{"compound": "monoclinic Hf4ZrW3C8", "space_group": "Cm, #8", "system": "+2.4% biaxial strain parallel to (001)", "method": "r2SCAN meta-GGA", "calculated Eg [eV]": 0.0}
{"compound": "germanium(II) iodide", "system": "2D form", "method": "r2SCAN meta-GGA", "calculated direct band gap [eV]": 2.784}
{"compound": "orthorhombic ordered Cd0.25Hg0.5Zn0.25Te", "space_group": "Pmm2, #25", "system": "-2.4% uniaxial deformation along [001]", "method": "rev-vdW-DF2", "strain-induced change in total energy [meV per atom]": 1.415, "uniaxial tensile stress (negative in compression) [GPa]": -0.471}
{"compound": "orthorhombic ordered Sn0.5Si0.5O2", "space_group": "Cmmm, #65", "system": "-1.2% biaxial strain parallel to (010)", "method": "RPBE", "remark": "without LO-TO splitting", "maximum zone-center phonon frequency (no LO-TO splitting) [cm-1]": 809}
{"compound": "rhombohedral YScN2", "space_group": "R-3m, #166", "method": "DFT (PBEsol)", "ΔE relative to the P4/mmm configuration [meV per atom]": -35.85}
{"compound": "Sn5Ge11", "space_group": "P3m1", "method": "PET-MAD-S 1.6 (machine-learned potential)", "average volume per atom [A^3/atom]": 27}
{"compound": "hcp lanthanum metal", "method": "DFT (PBEsol)", "average volume per atom [A^3/atom]": 34, "measured": "La (Fm-3m): volume = 37.03 Å³/atom (diffraction)"}
{"compound": "monoclinic silicon(IV) oxide", "space_group": "Cc, #9", "system": "-3% uniaxial deformation along [100]", "method": "r2SCAN meta-GGA", "remark": "doubtful", "harmonic mean of the directional hole effective masses [m0]": 2.203}
{"compound": "Ge4Sb3Br3", "space_group": "P21/m", "method": "HSE06 hybrid DFT", "calculated Eg [eV]": 0.0}
{"compound": "alpha-molybdic anhydride", "space_group": "Pnma, #62", "system": "-1% uniaxial deformation along [100]", "method": "rev-vdW-DF2", "strain-induced change in total energy [meV per atom]": 0.270, "uniaxial tensile stress (negative in compression) [GPa]": -0.258}
{"compound": "tetragonal SnYSbS4", "space_group": "I-4m2, #119", "method": "PW91", "calculated Eg [eV]": 0.0}
{"compound": "HfVO4", "space_group": "Pmmn", "system": "at 8 GPa", "method": "DFT (PBEsol)", "average volume per atom [A^3/atom]": 10}
{"compound": "trigonal W2MoO9", "space_group": "P-3m1, #164", "method": "r2SCAN meta-GGA", "formation energy [eV atom⁻¹]": -2.2}
{"compound": "tetragonal barium iron tantalate", "space_group": "P4/mmm, #123", "method": "PET-OMat-S (machine-learned potential)", "remark": "not the ground state", "single-crystal elastic constant C44 [GPa]": 96.47, "Poisson's ratio νH in the Hill approximation": 0.235, "polycrystalline longitudinal sound velocity [km/s]": 6.033, "transverse elastic wave velocity in the polycrystal [km/s]": 3.551, "Debye temperature ΘD from the average sound velocity [K]": 487.4}
{"compound": "WReS2Te2", "system": "sheet", "method": "DFT-LDA", "mean density of states in a window of roughly ±0.2 eV centred on EF [states/eV per atom]": 0.494}
{"compound": "trigonal ordered Ge0.25Si0.75O2", "space_group": "P3, #143", "system": "-0.5% biaxial strain parallel to (0001)", "method": "r2SCAN meta-GGA", "calculated Eg [eV]": 5.5}
{"compound": "SnSeTe", "space_group": "P3m1", "system": "-1.5% uniaxial strain along [1-100]", "method": "PBE+D3(BJ)", "mean strain normal to the load axis [%]": 0.565}
{"compound": "tetragonal CaFCl", "space_group": "P4/nmm, #129", "system": "fixed SrFCl cell", "method": "HSEsol", "calculated direct band gap [eV]": 6.424}
{"compound": "tetragonal rutile vanadium(IV) oxide", "method": "DFT-LDA", "mean density of states in a window of roughly ±0.2 eV centred on EF [states/eV per atom]": 0.671, "spin polarisation of the electronic states near the Fermi level [%]": 43.36, "highest spin moment of any atom [μ_B]": 0.835}
{"compound": "cubic PtCu", "space_group": "Pm-3m, #221", "system": "at a pressure of 12 GPa", "method": "DFT (PBEsol)", "calculated Eg [eV]": 0.0}
{"compound": "La2Sc2InGa2N7", "space_group": "Imm2", "method": "PET-OMAD-S (machine-learned potential)", "lowest Γ-point phonon frequency excluding acoustic modes (imaginary reported as negative) [cm-1]": -274.4}
{"compound": "rhombohedral Ca3LaTa3O12", "space_group": "R3m, #160", "method": "DFT (PBEsol)", "density ρ [g/cm^3]": 6.908, "average distance from each atom to its closest neighbor [angstrom]": 2.029, "lattice parameter a [angstrom]": 5.561, "lattice parameter c [angstrom]": 26.76, "mean distance d_avg of the 12 nearest atoms from the Ca site [angstrom]": 2.776}
{"compound": "monoclinic ordered HfSi0.5Ge0.5O4", "space_group": "P2/m, #10", "method": "SevenNet-0 (machine-learned potential)", "lowest Γ-point phonon frequency excluding acoustic modes (imaginary reported as negative) [cm-1]": 92.64}
{"compound": "2H-molybdenum(IV) telluride", "system": "(0001) in-plane biaxial strain of +4.5%, no out-of-plane cell relaxation", "method": "HSE06@PBE", "calculated direct band gap [eV]": 1.202, "measured": "MoTe2 (P63/mmc): smallest direct gap = 1.06 eV (roughly, as the A exciton's energy, at an unstated temperature, by spectroscopic ellipsometry, on exfoliated multilayer flakes)"}
{"compound": "B20 iron monosilicide", "system": "+1% biaxial strain parallel to (111)", "method": "DFT (PBE)", "strain-induced change in total energy [meV per atom]": 3.075, "avg. in-plane stress (+ = tension) [GPa]": 4.556}
{"compound": "hexagonal Li2PbSi", "space_group": "P6_3/mmc, #194", "system": "at a pressure of 0.5 GPa", "method": "DFT (PBEsol)", "relative change in volume ΔV/V0 [%]": -1.577}
{"compound": "hexagonal TaV4WC6", "space_group": "P-6, #174", "system": "-1.6% biaxial strain parallel to (0001)", "method": "r2SCAN meta-GGA", "average volume per atom [A^3/atom]": 10}
{"compound": "monoclinic ordered In0.25Ga0.25Al0.5N", "space_group": "Cm, #8", "method": "HSE06@PBE", "calculated direct band gap [eV]": 2.948}
{"compound": "KPbIClBr", "space_group": "Pmmm", "method": "DFT-LDA", "bulk elastic modulus [GPa]": 29}
{"compound": "Ta3Nb5N8", "space_group": "P3m1", "system": "+3% biaxial strain in the (0001) plane", "method": "DFT (PBEsol)", "average volume per atom [A^3/atom]": 11}
{"compound": "cubic InB3P4", "space_group": "P-43m, #215", "system": "fixed GaB3P4 cell", "method": "DFT (PBE)", "bulk elastic modulus [GPa]": 160}
{"compound": "Cd7ZnTe8", "space_group": "P3m1", "method": "Stillinger-Weber (force field)", "lowest Γ-point phonon frequency excluding acoustic modes (imaginary reported as negative) [cm-1]": 18.51}